{"compound": "B19 TiPd", "method": "r2SCAN+D4", "unit cell dimension a [Å]": 4.495, "b-axis length [Å]": 2.833, "lattice parameter c [Å]": 4.846, "experiment": "a = 4.56 Å (powder, X-ray diffraction, on the paper's own axes)"}
{"compound": "rock-salt MgS", "space_group": "Fm-3m", "method": "OFR2", "unit cell dimension a [Å]": 5.162, "experiment": "a = 5.2 Å (298 K, X-ray powder diffraction)"}
{"compound": "hexagonal NiS", "method": "MS2", "unit cell dimension a [Å]": 3.465, "lattice parameter c [Å]": 5.394, "experiment": "a = 9.616 Å (hexagonal)"}
{"compound": "orthorhombic Ba2YGaTe5", "space_group": "Cmc21", "method": "DFT-r2SCAN", "unit cell dimension a [Å]": 4.488, "b-axis length [Å]": 20.445, "lattice parameter c [Å]": 14.272, "experiment": "a = 4.441, b = 20.035, c = 14.053 Å (153 K, diffraction, on the paper's own axes)"}
{"compound": "monoclinic MgWO4", "method": "BEEF-vdW", "unit cell dimension a [Å]": 4.747, "b-axis length [Å]": 5.780, "lattice parameter c [Å]": 4.985, "β [°]": 90.56, "experiment": "a = 4.686, b = 5.674, c = 4.927 Å (powder XRD, on the paper's own axes)"}
{"compound": "AlB2-type CrB2", "space_group": "P6/mmm", "method": "PBE0", "unit cell dimension a [Å]": 2.982, "lattice parameter c [Å]": 3.086, "experiment": "a = 2.974, c = 3.071 Å (ceramic, 298 K, X-ray powder diffraction)"}
{"compound": "orthorhombic EuF3", "method": "optB88-vdW", "unit cell dimension a [Å]": 6.678, "b-axis length [Å]": 7.061, "lattice parameter c [Å]": 4.386, "experiment": "a = 6.623, b = 7.018, c = 4.396 Å (293 K, X-ray diffraction, on the paper's own axes)"}
{"compound": "cubic SiI4", "space_group": "Pa-3", "method": "DFT-PBE", "unit cell dimension a [Å]": 13.137, "experiment": "a = 12.01 Å (cubic)"}
{"compound": "NaCl-type GdAs", "method": "rev-vdW-DF2", "unit cell dimension a [Å]": 5.859, "experiment": "a = 5.864 Å"}
{"compound": "full-Heusler Mn2VGa", "method": "MS2", "unit cell dimension a [Å]": 5.782, "experiment": "a = 5.914 Å (polycrystal, powder XRD)"}
{"compound": "β-pyrochlore KOs2O6", "method": "BEEF-vdW", "unit cell dimension a [Å]": 10.213, "experiment": "a = 10.09 Å (beta-pyrochlore)"}
{"compound": "C15 NbCo2", "space_group": "Fd-3m", "method": "revTPSS", "unit cell dimension a [Å]": 6.655, "experiment": "a = 6.75 Å (MgCu2 type (C15))"}
{"compound": "sphalerite-type CuF", "method": "vdW-DF2", "unit cell dimension a [Å]": 4.983}
{"compound": "GaCl3", "space_group": "C2/m", "method": "r2SCANh", "unit cell dimension a [Å]": 12.362, "b-axis length [Å]": 6.952, "lattice parameter c [Å]": 7.200, "β [°]": 126.53}
{"compound": "tetragonal Nd10OSe14", "space_group": "I41/acd", "method": "BEEF-vdW", "unit cell dimension a [Å]": 15.838, "lattice parameter c [Å]": 20.946, "experiment": "a = 15.598, c = 20.629 Å (293 K, diffraction)"}
{"compound": "zinc-blende BeSe", "space_group": "F-43m", "method": "r2SCAN+D4", "unit cell dimension a [Å]": 5.144, "experiment": "a = 5.14 Å (cF8)"}
{"compound": "sulvanite (Cu3VS4)", "method": "RPBE", "unit cell dimension a [Å]": 5.527, "experiment": "a = 5.37 Å (cubic, primitive cell)"}
{"compound": "SrTa2O6", "space_group": "Pnma", "method": "DFT-r2SCAN", "unit cell dimension a [Å]": 11.044, "b-axis length [Å]": 7.638, "lattice parameter c [Å]": 5.625, "experiment": "a = 11.013, b = 7.632, c = 5.621 Å (diffraction, on the paper's own axes)"}
{"compound": "cubic LaB6", "space_group": "Pm-3m", "method": "HSEsol", "unit cell dimension a [Å]": 4.123, "experiment": "a = 4.157 Å (CaB6 type)"}
{"compound": "rock-salt RbH", "space_group": "Fm-3m", "method": "HSEsol", "unit cell dimension a [Å]": 5.927, "experiment": "a = 6.049 Å (B1)"}
{"compound": "dolomite (CaMg(CO3)2)", "method": "B3LYP", "unit cell dimension a [Å]": 4.834, "lattice parameter c [Å]": 16.200, "experiment": "a = 4.806, c = 16.006 Å (dolomite)"}
{"compound": "Th3P4-type La3Se4", "method": "HSE06+D3", "unit cell dimension a [Å]": 8.894, "experiment": "a = 9.048 Å (diffraction)"}
{"compound": "monoclinic NdPO4", "method": "DFT-r2SCAN", "unit cell dimension a [Å]": 6.405, "b-axis length [Å]": 6.981, "lattice parameter c [Å]": 8.149, "β [°]": 126.15, "experiment": "b = 6.956 Å (powder X-ray diffraction, on the paper's own axes)"}
{"compound": "GdIn3", "space_group": "Pm-3m", "method": "DFT-r2SCAN", "unit cell dimension a [Å]": 4.639, "experiment": "a = 4.607 Å (single crystal, 295 K, X-ray diffraction)"}
{"compound": "AlB2-type ErSi2", "method": "optB88-vdW", "unit cell dimension a [Å]": 4.102, "lattice parameter c [Å]": 3.876, "experiment": "a = 3.78 Å (hexagonal)"}
{"compound": "orthorhombic Mo2C", "method": "vdW-DF3-opt2", "unit cell dimension a [Å]": 4.727, "b-axis length [Å]": 6.039, "lattice parameter c [Å]": 5.201, "experiment": "a = 4.737, b = 6.032, c = 5.202 Å (powder XRD, on the paper's own axes)"}
{"compound": "trigonal CaZn2P2", "space_group": "P-3m1", "method": "rVV10", "unit cell dimension a [Å]": 4.055, "lattice parameter c [Å]": 6.850, "experiment": "a = 4.038, c = 6.836 Å (trigonal P-3m1 Zintl phase, powder X-ray diffraction refinement)"}
{"compound": "CrB-type ZrPd", "method": "DFT-PBEsol", "unit cell dimension a [Å]": 3.315, "b-axis length [Å]": 10.296, "lattice parameter c [Å]": 4.336}
{"compound": "Ru2VGe", "space_group": "Fm-3m", "method": "HSEsol", "unit cell dimension a [Å]": 5.925}
{"compound": "lacunar spinel AlV4S8", "space_group": "F-43m", "method": "DFT-PBE", "unit cell dimension a [Å]": 9.717, "experiment": "a = 9.656 Å (X-ray powder diffraction)"}
{"compound": "Ta4AlC3 MAX phase", "method": "vdW-DF-cx", "unit cell dimension a [Å]": 3.116, "lattice parameter c [Å]": 24.136, "experiment": "a = 3.087, c = 23.7 Å (β (413 MAX phase))"}
{"compound": "rhombohedral LuFe2O4", "space_group": "R-3m", "method": "DFT-PBE", "unit cell dimension a [Å]": 3.429, "lattice parameter c [Å]": 25.319, "experiment": "a = 3.437 Å ((1,1)-type)"}